- rocksalt LaAs: LDA volume per atom 28 Å3/atom [lab value: volume = 28.72 Å³/atom (diffraction)]
- BeSnS2 (space group P-4m2): LDA volume per atom 20 Å3/atom
- Mg<sub>3</sub>Be (space group P6<sub>3</sub>/mmc): PBEsol bulk modulus K 49 GPa
- zincblende ZnS (space group F-43m): AM05 calculated band gap E<sub>g</sub> 2.4 eV [lab value: band gap = 3.68 eV (zincblende, 300 K)]
- cubic ZrC: PBEsol crystallographic density D<sub>x</sub> 6.737 g/cm³, mean nearest-neighbour (NN) spacing 2.334 Å, lattice constant a 4.669 Å, avg. NN distance at the Zr site (6 neighbors) 2.334 Å [lab value: density = 6.66 g/cm³ (face-centred cubic, ceramic), a = 4.692 Å (fcc)]
- CsRbBr<sub>2</sub> (space group P4/mmm): PBE volume per atom 47 Å3/atom
- CdZnTe<sub>2</sub> (space group R3m): PET-OMAD-S (machine-learned potential) bulk modulus K 42 GPa
- MgPb3Se4 (space group Pm-3m): PBEsol (remark: doubtful: the cell and its end members may not have kept one structure) energy of mixing ΔE<sub>mix</sub> (reference states: PbSe and MgSe, both in space group Fm-3m) 77.28 meV atom⁻¹
- Zn<sub>2</sub>SSe (space group P3m1), (0001) plane strained biaxially by +0.8%: PBEsol lattice constant a 3.906 Å, cell parameter along the c axis 6.339 Å, crystallographic density D<sub>x</sub> 4.794 g/cm³, mean nearest-neighbour (NN) spacing 2.355 Å, smallest first-neighbour distance of selenium 2.418 Å, longest Se–neighbour distance in the first coordination sphere 2.446 Å
- ZrSiO<sub>4</sub> (space group I4<sub>1</sub>/amd): PBEsol stiffness matrix element C13 149.6 GPa, stiffness matrix element C33 465.4 GPa, stiffness matrix element C44 103.8 GPa, Poisson's ratio ν<sub>H</sub> in the Hill approximation 0.301, polycrystalline longitudinal sound velocity 8.760 km s⁻¹, polycrystalline shear wave velocity 4.678 km s⁻¹ [lab value: C13 = 149.5 GPa (zircon, single crystal, set iii of three), C33 = 500.4 GPa (zircon, 293 K, resonant ultrasound spectroscopy), C44 = 113.1 GPa (single crystal, 295 K, adiabatic), Poisson's ratio = 0.25 (zircon, 298 K), longitudinal speed of sound = 8.935 km/s (zircon, single crystal, 298 K, Hill average from single-crystal elastic constants, ultrasonic pulse), transverse speed of sound = 4.828 km/s (zircon, single crystal, 298 K, Hill average from single-crystal elastic constants, ultrasonic pulse)]
- zincblende AlP (space group F-43m), (001) plane strained biaxially by -1%: GW (G₀W₀@PBE) calculated direct gap E<sub>g</sub>,dir 4.213 eV [lab value: unstrained AlP (F-43m): smallest direct gap = 3.62 eV (experimental value from Madelung's handbook)]
- rocksaline MgMoN<sub>2</sub>, pressure: 16 GPa: PBEsol (remark: without LO-TO splitting) highest optical phonon frequency at Γ 832 1/cm
- cristobalite-type BAsO<sub>4</sub>, +1.5% (001) biaxial strain, out-of-plane dimension fixed: PBE+D3(BJ) strain energy per atom 1.264 meV atom⁻¹, mean in-plane normal stress in the tension-positive convention 1.522 GPa
- K3Li5S4 (space group P-43m): LDA (remark: doubtful: the cell and its end members may not have kept one structure) energy of mixing ΔE<sub>mix</sub> (reference states: Li<sub>2</sub>S and K<sub>2</sub>S, both in space group Fm-3m) 221.6 meV atom⁻¹
- ScInN2 (space group P3m1): HSE06 calculated band gap E<sub>g</sub> 2.5 eV
- rocksalt KF, (001) plane strained biaxially by +2%: PET-OMat-S (machine-learned potential) volume per atom 21 Å3/atom [lab value: unstrained KF (Fm-3m): volume = 19.11 Å³/atom (diffraction)]
- Au<sub>2</sub>PdIn (space group P3m1): PBEsol (remark: doubtful) average Fermi velocity 7.764 10⁵ m/s
- NbWMo<sub>2</sub> (space group Fm-3m): r2SCAN lowest q = 0 optical phonon frequency ν<sub>opt</sub> (minus sign if imaginary) 187.4 1/cm, λ<sub>e</sub>-ph 0.279, mean free path of electrons at 300 K 16.22 nm
- YLuCo6B4 (space group P6/mmm): PET-OMAD-S (machine-learned potential) G<sub>VRH</sub> 112.9 GPa, Young's modulus E in the Hill approximation 287.5 GPa, stiffness matrix element C11 366.2 GPa, stiffness matrix element C12 106.7 GPa, stiffness matrix element C13 161.3 GPa, stiffness matrix element C33 310.0 GPa
- NaZnAs (space group P4/nmm): PBE0@PBE calculated band gap E<sub>g</sub> 1.8 eV
- LaZn (space group Pm-3m): PBEsol volume per atom 25 Å3/atom [lab value: volume = 26.37 Å³/atom (diffraction)]
- InGaN2 (space group R-3m), -1% biaxial strain in the (0001) plane: PBE+D3 calculated band gap E<sub>g</sub> 0.6 eV [lab value: In0.5Ga0.5N (alloy, wurtzite, P63mc): band gap = 1.75 eV (film, 295 K, optical absorption)]
- ScAl2N3 (space group I-4m2), on the lattice of GaAl2N3: LDA calculated band gap E<sub>g</sub> 2.3 eV
- Zn<sub>2</sub>TeS (space group P-4m2): WC volume per atom 24 Å3/atom